First-principles data

r²SCAN predicts that orthorhombic vanadium hemicarbide has a cell volume per atom of 10.8 Å³/atom. In the lab, V2C (Pbcn) shows a volume of 10.99 Å³/atom (diffraction).
r²SCAN predicts that a (210)-oriented Co4 Fe5 surface in No. 139 has a WF of 4.28 eV.
r2SCAN+rVV10 predicts that Bi2Sn2Te2S3 in P-3m1 has a cell volume per atom of 28.4 Å³/atom.
G0W0 with the Bethe-Salpeter equation (from r2SCAN) predicts that geikielite (magnesium titanium trioxide) has a calculated optical energy gap from BSE on top of G0W0 of 4.85 eV, a lowest direct exciton energy (G0W0+BSE) of 4.86 eV and a calculated electron–hole binding energy counted in the optical gap E_opt of 1.07 eV. In the lab, it shows a band gap of 3.7 eV (298 K).
r2SCAN+rVV10 predicts that NiH₆C₄O₆ in No. 14 has a ρ_calc of 2.40 g cm⁻³, an energy relative to the most stable decomposition products of 145 meV/atom and a cohesive energy per atom of 4.78 eV per atom.
r2SCAN+rVV10 predicts that N1 Sr3 Tl1 in No. 194 has a cell volume per atom of 30.5 Å³/atom.
r²SCAN gives In1 Ru2 V1 in No. 123 a ρ_calc of 10.26 g cm⁻³, an energy relative to the most stable decomposition products of -1 meV/atom, a cohesive energy per atom of 5.18 eV per atom and a DOS(E_F) of 0.46 per eV per atom.
HSE06 predicts that Nb4 O15 Sr5 in No. 165 has a calculated minimum direct energy gap of 4.42 eV. Experimentally, it has an optical gap of 4.04 eV (at an unstated temperature, from the onset of diffuse reflectance, on a powder).
r2SCAN+DMFT at 600 K with a fixed double counting, paramagnetic gives In1 Sb1 Ti6 in No. 38 (double counting: fixed, bands: r2scan, kelvin: 600) a paramagnetic DMFT band gap of 0.0 eV, a correlation-induced mass enhancement calculated with DMFT of 1.30, a DMFT electronic specific heat coefficient per formula unit of 21.0 mJ/(mol K²), a maximum persistent local moment μ_loc (one Cartesian component, paramagnetic DMFT) of 0.34 μB and a maximum DMFT instantaneous local moment √⟨m_z²⟩ of 1.67 μB.
r²SCAN predicts that Co1 Ti5 in No. 63 has an E_f of -0.04 eV per atom.
r²SCAN predicts that Ga5 Mn2 Sc1 in No. 123 (remark: the magnetic order is undecided) has a largest atomic magnetic moment of 3.52 μB, a μ_0M_s of 0.00 T, an abs(P(E_F)) of 0.00 % and an energy advantage of parallel spin alignment over the best alternative arrangement of -1 meV per magnetic atom.
HSEsol gives Bi1 Sb1 Te1 in No. 62 a cell volume per atom of 31.7 Å³/atom.
r²SCAN predicts that a (103)-oriented Be1 Mg1 Te2 surface in No. 122 has a specific surface energy of 0.49 J/m^2.
r²SCAN gives Al2 Li3 in No. 166 an E_f of -0.19 eV per atom.
r²SCAN predicts that Fe9 Ge1 in No. 12 has an E_f of -0.05 eV per atom.
OFR2 predicts that As1 Ti1 Zr1 in No. 139 has a cell volume per atom of 17.5 Å³/atom.
r²SCAN predicts that Lu6Ni2Ga in Immm has a bulk modulus K of 70 GPa.
r²SCAN predicts that a (010)-oriented Al1 Fe4 Ge1 surface in No. 12 has a specific surface energy of 1.90 J/m^2.
revTPSS predicts that Co2 Si2 Zr1 in No. 139 has a magnetic moment of 0.00 μ_B/atom.
r²SCAN gives a (20-1)-oriented Mn1 Na2 S4 Ti1 surface in No. 10 a specific surface energy of 0.49 J/m^2.
r²SCAN predicts that Ag5 Cl5 Hg4 P8 in No. 12 has a cell volume per atom of 22.2 Å³/atom.
r²SCAN gives Ag1 F5 Li4 in No. 12 an elastic shear modulus of 27 GPa and an elastic modulus (E) of 71 GPa.
r²SCAN predicts that a (010)-oriented Al3 Mn1 surface in No. 2 has a specific surface energy of 1.17 J/m^2.
HSE06 predicts that iron arsenide sulfide (FeAsS) in No. 14 has a calculated minimum direct energy gap of 1.65 eV and a calculated band gap in the presence of spin-orbit coupling of 1.27 eV. Experimentally, it has a band gap of 0.78 eV.